formula & symmetry & case & method & remark & result & measured \\
\hline
Sc2InAl3N6 & Pm & - & SevenNet-l3i5 (machine-learned potential) & - & heat of formation -1.12 eV atom⁻¹ & - \\
InGaZnO$_{4}$ & R3m & uniaxial [0001] strain of +2%, laterally clamped & hybrid DFT (HSE06) & - & computed electronic band gap 2.87 eV & unstrained InGaZnO4 (R-3m): band gap 3.27 eV (powder, optical gap) \\
Sc2RuPt & P4/mmm & +1% biaxial strain in the (100) plane & PET-OMAD-S (machine-learned potential) & - & strain energy 2.495 meV per atom; mean biaxial stress (tension positive) 2.395 GPa & - \\
Na3ReO4 & I-42m & - & hybrid DFT (HSE06) & - & computed lowest direct bandgap 3.183 eV & - \\
SrRh$_{3}$Zn$_{2}$ & P6/mmm & - & optB88-vdW & - & density of states N(E) averaged over approximately E$_{F}$ ± 0.2 eV 1.133 states/eV per atom & - \\
MgZn$_{3}$Se$_{2}$Te$_{2}$ & Pm & - & DFT (PBEsol) & - & bulk modulus K 52 GPa & - \\
3C-AlN & - & -1% uniaxial deformation along [111] & sX-LDA & - & computed electronic band gap 4.26 eV & unstrained AlN (zinc blende, F-43m): band gap 5.34 eV (indirect) \\
Sr$_{2}$MgAs$_{2}$ & Cmc2$_{1}$ & - & DFT (r2SCAN) & - & volume per atom 28.9 Å3/atom & - \\
CuYGe & P6$_{3}$mc & - & AM05 & - & density of states N(E) averaged over approximately E$_{F}$ ± 0.2 eV 0.204 states/eV per atom & - \\
MgBeHg$_{2}$S$_{4}$ & I-42m & - & PET-OMAD-S (machine-learned potential) & - & lowest optical-branch frequency at the BZ center (negative for an imaginary mode) 39.82 cm^-1 & - \\
HfMo3S6Te2 & P3m1 & - & BEEF-vdW & - & volume per atom 22.0 Å3/atom & - \\
Nb$_{3}$W$_{4}$Mo & P4/mmm & - & PET-OMat-S (machine-learned potential) & - & lowest optical-branch frequency at the BZ center (negative for an imaginary mode) 59.67 cm^-1 & - \\
ZrTa2Rh9 & P-3m1 & -2% uniaxial strain along [11-20] & DFT (r2SCAN) & - & density of states N(E) averaged over approximately E$_{F}$ ± 0.4 eV 0.624 states/eV per atom; strain energy 7.925 meV per atom; tension-positive uniaxial stress -8.838 GPa & - \\
Na$_{2}$InBi & Cmcm & - & DFT (PBEsol) & doubtful & density of states N(E) averaged over approximately E$_{F}$ ± 0.2 eV 0.466 states/eV per atom & - \\
Zn$_{4}$RhCu & I4/mmm & - & hybrid DFT (HSE06) & - & heat of formation -0.29 eV atom⁻¹ & - \\
Cs$_{2}$Se & Fm-3m & - & hybrid DFT (HSE06) & - & computed electronic band gap 2.63 eV & - \\